{"compound": "TaSi5C4Ge2", "space_group": "P3m1", "method": "HSEsol", "N(E) within ~0.4 eV of EF [states/eV per atom]": 0.229}
{"compound": "ordered YHf₀.₇₅Zr₀.₂₅P", "space_group": "C2/m, No. 12", "method": "HISS", "N(E) within ~0.4 eV of EF [states/eV per atom]": 0.673}
{"compound": "magnesium aluminum selenide MgAl₂Se₄", "space_group": "I-42m, No. 121", "method": "EV93", "electron effective mass [m_e]": 0.24}
{"compound": "Zn₄SbPN₆", "space_group": "Cm, No. 8", "method": "DD-r2SCANH", "calculated electronic band gap [eV]": 3.0}
{"compound": "Ag₂BaSiSeS₃", "space_group": "Cm, No. 8", "method": "r2SCAN+D3(BJ)", "volume per atom [Å^3/atom]": 23}
{"compound": "CuAl2-type In₂Ag", "system": "biaxial ε∥ = -4.5%, (110) plane", "method": "PBEsol", "volume per atom [Å^3/atom]": 21, "experiment": "unstrained In2Ag (I4/mcm): volume 22.17 Å³/atom (diffraction)"}
{"compound": "Cs2PtI2Br2", "space_group": "Pmm2", "method": "r²SCAN", "ΔEf [eV/atom]": -1.4}
{"compound": "Ca2FeCo3Si4", "space_group": "C222", "method": "r²SCAN", "N(E) within ~0.4 eV of EF [states/eV per atom]": 0.504, "highest Gamma-point phonon wavenumber of the calculated cell [1/cm]": 419.1, "energy relative to the composition-weighted average of CaFe₂Si₂ and CaCo₂Si₂ in their I4/mmm forms [meV per atom]": 16.13}